DFT-PBE gives CaF2-type NiSi<sub>2</sub> a density of states within about 0.2 eV of the Fermi energy of 0.293 states/eV per atom and an average Fermi velocity of 6.761 10⁵ m/s. DFT-PBE gives beta-Ag<sub>2</sub>Te (space group P2<sub>1</sub>/c, #14) (remark: doubtful) a density of states within about 0.4 eV of the Fermi energy of 0.079 states/eV per atom. PBEsol0 predicts that O<sub>12</sub>Si<sub>3</sub>Ti<sub>2</sub>Zr (space group P1, #1) (remark: doubtful: it includes the strain energy of another functional's geometry) has an E<sub>mix</sub> (ref. TiSiO<sub>4</sub> and ZrSiO<sub>4</sub>, both P2) of -2.326 meV atom⁻¹. WC predicts that Sc2InN3 (space group C2/m) (remark: doubtful: it includes the strain energy of another functional's geometry) has a heat of formation of -1.28 eV/atom. DFT-PBEsol gives MgO<sub>4</sub>Zn<sub>3</sub> (space group R3m, #160) a heat of formation of -1.76 eV/atom. MACE-MPA-0 (machine-learned potential) gives a (10-10) slab of Al<sub>3</sub>CoNi<sub>2</sub> (space group P-3m1, #164) (10.5 Å film) a γ<sub>surf</sub> of 1.96 J/m2. DFT-PBE gives a (10-10) slab of wurtzite TeZn (space group P6<sub>3</sub>mc, #186) (14.8 Å film) a computed band-gap energy of 1.64 eV. Measurements on TeZn (P63mc) find a band gap of 2.3 eV (nanostructure, micro-photoluminescence of single nanowires at room temperature). DFT (LDA) predicts that the point defect Si<sub>Ga</sub> in CaGaGeH (space group P3m1, #156) (1 in 9) has a computed largest energy gap near the Fermi level of 0.225 eV and a computed energy gap between occupied and unoccupied states of 0.000 eV. DFT-PBE gives a (11-20) slab of CdTe<sub>2</sub>Zn (space group P3m1, #156) (4.5 Å film) an IP of 5.61 eV. DFT (LDA) gives BGaO<sub>2</sub>S (space group Ima2, #46) a computed band-gap energy of 1.44 eV. DFT-HSE06 predicts that rock-salt PbSe (space group Fm-3m, #225) has a computed largest energy gap near the Fermi level of 0.691 eV and a computed energy gap between occupied and unoccupied states of 0.691 eV. Experimentally, it has a band gap of 0.26 eV (rocksalt, direct). DFT-PBEsol predicts that a neutral W-on-Si antisite in TaWCSi (space group P-1) (under +1.2% of biaxial strain in the (001) plane (on the ordered crystal's own axes), 24-atom cell) has an average outward displacement of the defect's nearest neighbors of 0.054 Å and a largest displacement of a host atom of 0.773 Å. HSE06@PBE predicts that a (11-20) slab of Al<sub>2</sub>AsInP<sub>2</sub> (space group P3m1, #156) (6.0 Å film) has a computed minimum direct band gap of 1.252 eV. PET-OMat-S (machine-learned potential) gives HfN<sub>4</sub>NbTi<sub>2</sub> (space group C2/m, #12) (remark: without LO-TO splitting) a top zone-centre optical mode of 562 1/cm. HSE06@PBE predicts that a (11-20) slab of PbSrTe<sub>2</sub> (space group R-3m, #166) (7.1 Å film) has a computed band-gap energy of 1.08 eV. DFT-PBE predicts that the point defect V<sub>Ag</sub><sup>0</sup> in AgSn<sub>2</sub> (space group Fm-3m, #225) (24-atom cell) has a density of states within about 0.4 eV of the Fermi energy of 0.520 states/eV per atom. DFT-PBEsol predicts that the (11-20) surface of WSiC2 (space group P63mc) (4.6 Å film) has a density of states within about 0.2 eV of the Fermi energy of 0.332 states/eV per atom. DFT-PBE gives a (11-20) slab of LiMnS<sub>2</sub> (space group R-3m, #166) (5.3 Å film) (remark: not the ground state) an average distance from each atom to its closest neighbor of 2.383 Å, a slab thickness between the outermost nuclei of 3.462 Å and a smallest interatomic separation of 2.327 Å. DFT-PBE predicts that the point defect Zn<sub>Bi</sub> in Bi<sub>2</sub>ClDyO<sub>4</sub> (space group P4/mmm, #123) (1 in 8) has a total spin moment per cell of 21 μ_B and a largest atomic spin magnetic moment of 4.946 μ_B. DFT-PBEsol predicts that a (010) slab of GaInN<sub>2</sub> (space group Cm, #8) (5.0 Å film) has an average distance from each atom to its closest neighbor of 1.946 Å, a slab thickness between the outermost nuclei of 3.621 Å and a smallest interatomic separation of 1.854 Å. DFT-PBEsol gives P<sub>2</sub>SnZn (space group Fdd2, #43) an electron band mass of 0.07 m₀. DFT-PBEsol gives the point defect W<sub>V</sub> in Si<sub>3</sub>Ti<sub>3</sub>V<sub>2</sub> (space group P6<sub>3</sub>/mcm, #193) (1 in 8) a unit-cell edge length a of 7.284 Å, a lattice parameter c of 4.914 Å, an average nearest-neighbor distance at the 8-coordinate dopant site of 2.558 Å and a relative change in volume per atom of 0.802 %. DFT-PBE predicts that a (11-20) slab of As<sub>2</sub>Ga<sub>2</sub>InP (space group P3m1, #156) (10.3 Å film) has an IP of 4.99 eV. DFT (LDA) predicts that an atomically thin sheet of MnPtSSe<sub>3</sub> (remark: doubtful) has an IP of 5.82 eV. DFT-HSE06 predicts that the (11-20) surface of GaBP2 (space group P3m1) (5.2 Å film) has an IP of 5.71 eV. DFT-PBEsol gives the (100) surface of WMnCo2P2 (space group Pmn21) (5.3 Å film) a work function of 4.82 eV. DFT-PBE gives NiPd<sub>3</sub>Sn<sub>4</sub>Zr<sub>4</sub> (space group P-43m, #215) a heat of formation of -0.76 eV/atom. DFT-PBEsol gives a (100) slab of IrO<sub>4</sub>W (space group Cmmm, #65) (9.8 Å film) an average distance from each atom to its closest neighbor of 1.938 Å, a slab thickness between the outermost nuclei of 9.269 Å and a smallest interatomic separation of 1.812 Å. RPBE gives diamond cubic Si (space group Fd-3m) an aggregate compressional wave velocity V<sub>P</sub> of 8.654 km/s, a v<sub>t</sub> (polycrystal) of 5.264 km/s and a Debye temperature from elastic constants of 628.8 K. In experiments on Si (Fd-3m), the longitudinal speed of sound is 9.04 km/s, the transverse speed of sound is 5.84 km/s (approximate) and the Debye temperature is 645 K (compiled low-temperature limit). PBE0@PBE predicts that a (11-20) slab of CsFLaN (space group R3m, #160) (7.7 Å film) has a computed band-gap energy of 2.20 eV. RPBE gives a (100) slab of MnP-type NiSi (10.2 Å film) a density of states within about 0.2 eV of the Fermi energy of 0.432 states/eV per atom. DFT-PBEsol gives FeSb (space group P6<sub>3</sub>/mmc, #194) a magnetic moment of 0.73 Bohr magnetons per atom.